At the r2SCAN+rVV10 level, monoclinic tellurium dioxide (space group P2$_1$/c) (remark: without LO-TO splitting) shows a highest-frequency Γ mode without LO–TO splitting of 718 cm^-1. In the lab, TeO2 (P41212) shows a highest zone-centre phonon of 786 cm⁻¹ (at 85 K, by Raman scattering, on a single crystal).